First-principles data

When Hg substituting for Cu in 2H-ScCuO2 (space group P63/mmc) (1 in 8) is calculated with r2SCAN, the cell spin magnetic moment is 1 μ_B and the highest spin magnetic moment among all atomic sites is 0.134 μ_B.

We ran HSE06 on strontium diiodide (SrI2) (space group No. 61) and found that its a is 8.003 Å, its lattice constant b is 15.60 Å and its c lattice constant is 8.267 Å. Measurements on it find a = 7.896, b = 15.268, c = 8.251 Å (diffraction, on the paper's own axes).

We ran LDA on iron pernitride (FeN2) (space group No. 58) and found that its mean density of states in a window of roughly ±0.4 eV centred on EF is 0.904 states/eV per atom.

We ran MACE-MPA-0 (machine-learned potential) on YIr5 (space group No. 191) and found that its K0 is 239 GPa.

When Zr3Ta2C5 (100) (space group No. 12) (thickness t = 9.3 Å) is calculated with TM (remark: doubtful: it includes the strain energy of another functional's geometry), the surface energy γ is 4.44 J m-2.

When the (100) surface of MgZn2Se3 (space group I-4m2) (10.1 Å film) is calculated with r2SCAN, the surface energy γ is 0.46 J m-2.

We ran PBEsol+DMFT on the (100) surface of RuCo2Ni2 (space group C2/m) (3.6 Å film) and found that its highest long-lived on-site d-electron moment in the paramagnetic (PM) phase is 1.013 μ_B, its largest instantaneous d-shell magnetic moment is 1.688 μ_B and its m*/m_band is 2.508.

When Cl substituting for O (6-fold site) in K3NO3 (space group I4cm) (1 in 12) is calculated with r2SCAN, the a is 7.256 Å, the c lattice constant is 10.68 Å, the average nearest-neighbor distance at the 6-coordinate dopant site is 2.950 Å and the per-atom volume change ΔV/V0 is 5.803 %.

We ran r2SCAN on the (100) surface of La2Rh2Pd (space group P4/mbm) (3.7 Å film) and found that its work function Φ is 2.75 eV.

When a (10-10) surface slab of CuIn (approx. thickness 11 Å, Sn instead of the outermost In) is calculated with PBEsol, the work function Φ is 4.52 eV.

We ran r2SCAN on neutral antisite Zr on the Hf sublattice (Zr_Hf) (next to 1 C and 5 N) in HfZrCN (space group No. 99) (48-atom supercell, referenced to the pure elements) and found that its energy of formation is -0.09 eV.

We ran HSE06 on Ba2CoSi2O7 (space group C2/c) and found that its a is 8.468 Å, its lattice constant b is 10.76 Å and its c lattice constant is 8.487 Å.